| Compound | Space group | System | Method | Remark | Result | measured |
|---|---|---|---|---|---|---|
| MgZnSi2O6 | C2/c | +1.5% shear strain between [100] and [010] | HSE06+D3(BJ) | doubtful: the cell may not be fully relaxed | calculated min. direct gap 6.173 eV | - |
| tetragonal ReTa | P4/nmm | - | PBEsol | doubtful: it includes the strain energy of another functional's geometry | enthalpy of formation -0.14 eV per atom | - |
| monoclinic ordered Hf0.5Ti0.5O2 | P21/m | (010) in-plane biaxial strain of -2.4% | PBE | - | unit-cell edge length a 5.944 Å; cell parameter along the b axis 3.685 Å; unit cell dimension c 6.760 Å; density 7.012 g/cc; avg. NN distance r_NN 1.898 Å; smallest first-neighbour distance of titanium 1.744 Å | unstrained Hf0.5Ti0.5O2 (Pbcn): density 7.21 g/cm³ |
| rhombohedral Ge5Si9 | R3m | biaxially strained by +1% in the (10-10) plane, cell otherwise fixed | GFN1-xTB (tight binding) | - | calculated VBM–CBM gap 0.22 eV | - |
| cubic Ba2O6SnTi | Fm-3m | uniaxially strained by +2% along [001] | LDA | - | calculated min. direct gap 2.812 eV | - |
| monoclinic CdGe2O7Sn | C2 | uniaxially strained by -2% along [100] | HSE06@PBE | - | calculated VBM–CBM gap 3.62 eV | - |
| orthorhombic ordered CsGeBr1.5I1.5 | Pmmm | - | PBE | - | hole conductivity effective mass (directional harmonic mean) 0.071 m_e; Voigt–Reuss–Hill shear modulus 11.60 GPa; Hill Young's modulus E_H 29.14 GPa | - |
| monoclinic AlAs6Ga3In2 | Cm | (001) in-plane biaxial strain of +0.5% | PBE+D3(BJ) | - | calculated min. direct gap 0.304 eV | - |
| lithium calcium aluminium fluoride (LiCAF) | - | - | PBE | - | unit-cell edge length a 5.072 Å; unit cell dimension c 9.759 Å; density 2.871 g/cc; avg. NN distance r_NN 1.907 Å; smallest first-neighbour distance of fluorine 1.832 Å; longest F–neighbour distance in the first coordination sphere 2.034 Å | a = 5.007, c = 9.642 Å (diffraction), density 2.94 g/cm³ (colquiriite, measured specific gravity) |
| Hf2ZrCN2 | Imm2 | - | LDA | - | D(E) averaged from about 0.2 eV below to about 0.2 eV above E_F 0.269 states/eV per atom | - |
| hexagonal MoReSe4 | P-6m2 | - | r2SCAN+rVV10 | doubtful | volume 20.8 Å^3/atom | - |
| orthorhombic Mo2O3S3 | Cmm2 | - | PET-OMat-S+D3(BJ) (machine-learned potential) | doubtful: it relaxed to a cell whose proportions differ from the given one's by over 8%; without LO-TO splitting | highest-frequency Γ mode without LO–TO splitting 903 cm^-1 | - |
| monoclinic ordered Ga0.5In0.5CuO2 | P2/m | - | PBE | - | lowest ω_opt(Γ) (< 0 if imaginary) 56.55 cm^-1 | - |
| tetragonal caesium lead triiodide (CsPbI3) | I4/mcm | - | PET-MAD-S 1.6 (machine-learned potential) | - | volume 49.2 Å^3/atom | CsPbI3 (Pnma): volume 44.39 Å³/atom (293 K, diffraction) |
| monoclinic ordered PtNiGe0.5Si1.5 | Pm | - | PET-OMat-S (machine-learned potential) | - | enthalpy of formation -0.50 eV per atom | - |
| orthorhombic NdNiSn | Pnma | - | PBE | - | unit-cell edge length a 7.468 Å; cell parameter along the b axis 4.585 Å; unit cell dimension c 7.678 Å | a = 7.325, b = 4.515, c = 7.725 Å (diffraction, on the paper's own axes) |
| BaSrHfTiO6 | F-43m | - | SCAN | - | conduction-band effective mass 0.67 m_e | - |
| monoclinic Mg4O7Zn3 | C2/m | C2/m ordering, 52% unlike pairs | PBEsol | - | energy difference ΔE with respect to the Cm ordered configuration -1.300 meV atom⁻¹ | - |
| 1T-nickel ditelluride | P-3m1 | uniaxially strained by -3% along [0001] | r2SCAN+rVV10 | doubtful | energy relative to the unstrained structure 3.814 meV atom⁻¹ | - |
| tetragonal Cu2Mg | I4/mmm | - | r2SCAN+D3(BJ) | - | D(E) averaged from about 0.2 eV below to about 0.2 eV above E_F 0.319 states/eV per atom; Fermi velocity averaged over the Fermi surface 10.41 10⁵ m/s | - |
| Cr2F4FeInO4 | - | nanosheet | HSE06 | not the ground state | maximum spin magnetic moment on a single atom 4.093 μ_B | - |
| cinnabar-phase HgSe | P3121 | - | LDA | doubtful | D(E) averaged from about 0.2 eV below to about 0.2 eV above E_F 0.446 states/eV per atom | - |
| TiMoN2 | P-6m2 | +1.6% biaxial strain in the (0001) plane | CHGNet 0.3.0 (machine-learned potential) | - | energy relative to the unstrained structure 6.221 meV atom⁻¹; mean in-plane stress σ_∥ (positive = tensile) 5.989 GPa | - |
| rhombohedral CdGeIn2O6 | R3 | - | PBEsol | - | conduction-band effective mass 0.16 m_e | - |